First-principles data

crystal; space group; case; theory; remark; result; lab value
BaCaRuGaO6; No. 216; -; DFT-PBEsol; not the ground state; calculated band gap 0.0 eV; -
SnC; No. 160; -; DFT-r2SCAN; -; directional harmonic mean hole mass ⟨1/mh*⟩⁻¹ 0.206 m_e; -
TaNb3Ni2Si4; Cm; -; DFT (LDA); -; average DOS within approximately ±0.2 eV of the Fermi level 0.273 states/eV per atom; -
Sn2Si5C4Ge3; R3m; at 1.5 GPa; DFT (LDA); -; average DOS within approximately ±0.4 eV of the Fermi level 0.193 states/eV per atom; -
Zr5TeS3; No. 8; -; SCAN+rVV10; -; average DOS within approximately ±0.2 eV of the Fermi level 0.616 states/eV per atom; -
YAg2Al2; No. 139; -; PET-MAD-S 1.6 (machine-learned potential); -; lowest q = 0 optical phonon frequency ν_opt (minus sign if imaginary) 92.11 cm^-1; -
Ga4S3Se2Te; No. 8; -; r²SCAN+D3(BJ); -; average DOS within approximately ±0.2 eV of the Fermi level 0.135 states/eV per atom; -
PtCo3Al4; No. 123; -; DFT-HSE06; doubtful: it includes the strain energy of another functional's geometry; formation enthalpy -0.6 eV/atom; -
Nb2Co7; No. 12; at 5 GPa; DFT-PBEsol; -; "average DOS within approximately ±0.2 eV of the Fermi level 1.495 states/eV per atom; electron spin polarization in an energy window around EF -41.03 %; highest spin magnetic moment among all atomic sites 0.852 Bohr magnetons"; -
Pt5CuP; P4/mmm; on the lattice of Pt5AgP; DFT-r2SCAN; -; calculated band gap 0.0 eV; -
Cs2UO2Br4; No. 12; -; DFT-HSE06; -; calculated minimum direct band gap 3.410 eV; -
RbLiHgTe2; No. 119; -; AM05; -; "elastic stiffness coefficient c13 12.84 GPa; elastic stiffness coefficient c33 34.31 GPa; elastic stiffness coefficient c44 8.22 GPa; VRH Poisson's ratio 0.290; polycrystalline longitudinal sound velocity 2.514 km/s; transverse elastic wave velocity in the polycrystal 1.367 km/s"; -
Ni2Cu3Pt3Al2; No. 6; -; EAM (force field); doubtful: it relaxed to a cell whose proportions differ from the given one's by over 8%; lowest q = 0 optical phonon frequency ν_opt (minus sign if imaginary) 44.20 cm^-1; -
NaLi2Rh3S6; No. 148; -0.8% uniaxial strain along [0001]; DFT (LDA); -; calculated band gap 0.8 eV; -
P2S2Se; No. 71; -; MS-B86bl; -; volume per atom 19 Å³ per atom; -
Co3AgRu3; No. 107; -; PBEsol+DMFT; -; "largest long-lived d-shell local moment in the paramagnetic state 1.002 Bohr magnetons; maximum equal-time d-shell moment 1.671 Bohr magnetons; quasiparticle mass renormalization 2.109"; -
BiInO3; No. 62; -; DFT-HSE06; -; calculated band gap 3.7 eV; -
cubic perovskite PbSnO3; -; -; DFT-HSE06; -; calculated band gap 3.1 eV; PbSnO3 (Fd-3m): band gap 2.8 eV (powder, UV-vis diffuse reflectance)
CFN; Imm2; -; HSE06+D3; -; electron effective mass 0.77 m_e; -
Kr; No. 225; at 2 GPa; BEEF-vdW; -; volume per atom 41 Å³ per atom; -
SrMnAs; No. 129; at 4.5 GPa; DFT-PBEsol; -; "elastic stiffness coefficient c13 40.74 GPa; elastic stiffness coefficient c33 27.50 GPa; elastic stiffness coefficient c44 38.40 GPa; highest spin magnetic moment among all atomic sites 1.886 Bohr magnetons; VRH Poisson's ratio 0.231; polycrystalline longitudinal sound velocity 3.796 km/s"; -
MgLiCuGeSTe3; P1; -; DFT-HSE06; -; formation enthalpy -0.6 eV/atom; -
VRhCoNi; No. 47; -; DFT-PBEsol; -; "D_calc 9.746 g/cm3; avg. NN distance rNN 2.526 Å; a-axis length 3.522 Å; unit-cell edge length b 3.623 Å; unit-cell parameter c 3.625 Å; ⟨d⟩ from the Ni site to its 12 NNs 2.539 Å"; -
Si5Ge3Sn2; No. 8; +1.5% uniaxial strain along [001]; DFT-PBEsol; -; volume per atom 24 Å³ per atom; -
SrCuSeF; P4/nmm; -0.75% biaxial strain in the (001) plane; RS-DDH; -; calculated band gap 2.6 eV; SrCuSeF (P4/nmm): band gap 2.8 eV (film, UV-vis-NIR optical transmission)
KAuC2N2; No. 166; -; WC; -; directional harmonic mean hole mass ⟨1/mh*⟩⁻¹ 3.550 m_e; -
C6HF5O; No. 9; -; r²SCAN+D3(BJ); -; "a-axis length 21.14 Å; unit-cell edge length b 5.649 Å; unit-cell parameter c 16.25 Å; D_calc 2.130 g/cm3; avg. NN distance rNN 1.280 Å; conventional-cell β 117.4 °"; -
TiAlMo12; No. 10; at 3 GPa; DFT-PBEsol; -; average DOS within approximately ±0.4 eV of the Fermi level 0.611 states/eV per atom; -
Cs2InBiI6; No. 146; -; DFT-r2SCAN; doubtful; volume per atom 49 Å³ per atom; -
C9H8INO2S; No. 2; at 3 GPa; HSE06+D3(BJ); -; lowest q = 0 optical phonon frequency ν_opt (minus sign if imaginary) 50.58 cm^-1; -
Mn2InTaO6; No. 146; -; r²SCAN-L; -; highest spin magnetic moment among all atomic sites 4.448 Bohr magnetons; -
Ti2WPt3; No. 156; -; DFT-PBEsol; doubtful: the average over energy may be far from the value at the Fermi level itself, and can even change the other way; average DOS within approximately ±0.2 eV of the Fermi level 1.102 states/eV per atom; -